Calculated properties

crystal & space group & case & experiment & functional & volume per atom [Å³ per atom] \\
\hline
CsPbBiI6 & No. 149 & - & - & PET-MAD-S 1.6 (machine-learned potential) & 54.2 \\
LaHfCu2 & No. 123 & - & - & DFT-PBEsol & 19.4 \\
MgCdZn2S4 & No. 38 & - & - & PET-OMAD-S (machine-learned potential) & 22.4 \\
MgCdSTe & P3m1 & - & - & PET-OMat-S+D3(BJ) (machine-learned potential) & 28.6 \\
LaCu2Zn2 & No. 139 & +2% biaxial strain in the (110) plane & - & PET-OMAD-S (machine-learned potential) & 17.7 \\
Cd3InGa2P3Se3 & No. 8 & - & - & DFT-r2SCAN & 25.0 \\
Sc3In2YN6 & No. 164 & - & - & DFT-PBEsol & 12.1 \\
CsRbK2S2 & P4mm & - & - & DFT-PBEsol & 33.6 \\
In3BP4 & No. 115 & - & - & TM & 21.3 \\
Co2RhNi3Zn6 & Immm & - & - & DFT-PBEsol & 11.7 \\
ordered NiGe0.5Si0.5 & No. 31 & - & - & MS0 & 12.3 \\
TiRuAl & No. 189 & - & - & MS-PBEl & 15.1 \\
Hf2ZrS2Se2Te2 & No. 12 & - & - & rVV10 & 27.3 \\
YNbO4 & P2/c & at 7.5 GPa & YNbO4 (C2/c) at ambient pressure: volume = 12.22 Å³/atom (diffraction) & r2SCAN+D3(BJ) & 11.6 \\
SrO2 & C2/c & - & SrO2 (I4/mmm): volume = 13.76 Å³/atom (diffraction) & DFT-PBEsol & 14.8 \\
CuAlCOCl4 & No. 2 & -1% uniaxial strain along [100] & unstrained CuAlCOCl4 (P-1): volume = 24.41 Å³/atom (298 K, diffraction) & rVV10 & 22.8 \\